Simulation summary

gray tin (tin) was studied in DFT-LDA, where its average volume per atom equals 34.4 Å³/atom. In the lab, it shows a volume of 34.19 Å³/atom (diffraction). scandium nitride in No. 216 (in the InN lattice) was studied in MACE-MPA-0 (machine-learned potential), where its G_Hill equals 38.29 GPa, its polycrystalline Young's modulus (Hill) equals 100.8 GPa, its elastic modulus C11 equals 126.4 GPa, its elastic modulus C12 equals 73.71 GPa, its elastic modulus C44 equals 49.20 GPa and its Poisson's ratio (Voigt–Reuss–Hill average) equals 0.316. Within AM05, Al5InSb6 in No. 157 (biaxially strained by -2.4% in the (10-10) plane) is found to have an average volume per atom of 29.6 Å³/atom. Within MACE-MPA-0 (machine-learned potential), Zn2Sn3O5 in No. 139 is found to have a lowest zone-centre optic mode frequency (negative when imaginary) of -224.4 cm-1. LuYLa2O6 in No. 6 was studied in MACE-MPA-0+D3(BJ) (machine-learned potential), where its average volume per atom equals 14.7 Å³/atom. mercury in No. 191 was studied in SCAN, where its mean density of states in a window of roughly ±0.2 eV centred on E_F equals 0.140 states/eV per atom. Within TPSS, YBO3 in Pm-3m is found to have an average electron effective mass of 0.48 m₀. Within r2SCAN meta-GGA, InAl3O6 in R3 is found to have a calculated bandgap energy of 4.43 eV.